DFT results

## CrFeSb₂ in #164
PBEsol results
volume: 17.7 Å³/atom

## In₃P₂As in #156
GFN1-xTB (tight binding) results
volume: 27.0 Å³/atom

## ZrMn₂ in #227
SCAN results
near-Fermi-level density of states (DOS, window half-width ≈ 0.2 eV): 1.224 states/eV per atom
spin polarisation in the vicinity of the Fermi level: -18.06 %
highest spin moment of any atom: 2.021 μ_B

## ordered PbZr₀.₅Ti₀.₅O₃ in #38
SevenNet-l3i5 (machine-learned potential) results
volume: 14.4 Å³/atom

## Hf₂VSe₆, 2D form, +0.5% in-plane biaxial strain
PBE results
magnetic moment: 0.13 Bohr magnetons per atom

## In₅GaN₆ in #157
PET-OMat-S (machine-learned potential) results
E_f: -0.05 eV atom⁻¹

## Pt₂Si in #194, at p = 20 GPa
rSCAN results
volume: 13.7 Å³/atom
experiment: Pt2Si (I4/mmm) at ambient pressure: volume 15.49 Å³/atom (diffraction)

## cubic perovskite BaZrO₃, (001)-plane biaxial strain: +1.5%
PBE results
density ρ: 5.910 g/cm3
mean nearest-neighbor separation: 2.302 Å
minimum distance from Zr to its nearest neighbors: 2.101 Å
distance from Zr to its farthest first-shell neighbor: 2.150 Å
perpendicular strain ε⊥ along the (001) normal: -0.780 %
experiment: unstrained BaZrO3 (cubic, Pm-3m): density 6.26 g/cm³ (theoretical (X-ray) density)

## GeHfO4 in P63mc
LDA results
remark: doubtful
directionally averaged hole effective mass (harmonic mean): 2.956 m_0

## NbZrSi2O8 in P-4m2
PBEsol results
volume: 9.9 Å³/atom

## simple cubic Bi
PBEsol results
near-Fermi-level density of states (DOS, window half-width ≈ 0.2 eV): 0.549 states/eV per atom
average electron speed at the Fermi level: 16.95 10⁵ m/s
polycrystalline shear modulus in the Voigt-Reuss-Hill approximation: 17.66 GPa
E_VRH: 47.73 GPa
elastic constant C11: 137.6 GPa
elastic constant C12: 11.57 GPa
experiment: Bi (R-3m): shear modulus 12.7 GPa, Young's modulus 32 GPa (in tension)

## ordered Sn₂.₅Ge₀.₅C₂ in #160
PET-MAD-S 1.6 (machine-learned potential) results
volume: 18.1 Å³/atom

## GeSi2O6 in C2/c
PET-OMAD-S (machine-learned potential) results
volume: 10.9 Å³/atom

## ordered Ge₀.₅Si₀.₅C in #187, uniaxial strain ε = +1% along [0001]
r2SCAN+D3(BJ) results
softest optical mode frequency at q = 0 (negative if unstable): 44.49 cm-1
⟨ε∞⟩: 7.570
zero-frequency electronic refractive index (directional average): 2.751

## La₂Ni₈GaCu in #187
r²SCAN results
volume: 14.4 Å³/atom

## CrGa2O4 in Fd-3m
revPBE results
remark: not the ground state
magnetic moment: 0.00 Bohr magnetons per atom

## ordered W₀.₅Mo₀.₅SSe, 2D form, uniaxial ε = +3.2% along the shortest lattice translation
PBEsol+SOC results
ionisation energy: 5.40 eV

## ZrPd2NiGe4 in Pm
RPBE results
remark: doubtful: it includes the strain energy of another functional's geometry
E_f: -0.30 eV atom⁻¹

## alpha-B
HSE06 results
calculated band-gap energy: 2.11 eV
experiment: B (phase not stated): band gap 1.5 eV (0 K)

## Ba₂TiSnO₆ in #225
PBEsol results
volume: 13.3 Å³/atom

## WReO₆ in #127
PET-OMAD-S (machine-learned potential) results
remark: without LO-TO splitting
highest optical phonon frequency at Γ: 1019 cm-1

## ordered Sn₀.₅Si₀.₅O₂ in #65, (001)-plane biaxial strain: -1%
PET-MAD-S 1.6 (machine-learned potential) results
elastic strain energy: 2.828 meV per atom
mean in-plane stress σ∥ (positive = tensile): -4.662 GPa

## V₂AsPO₈ in #82
LDA+U results
remark: doubtful
effective mass of electrons: 3.22 m_0

## ordered Hf₀.₂₅Ti₀.₇₅Si in #47, applied [001]–[100] shear of +4.5%
PW91 results
calculated band-gap energy: 0.00 eV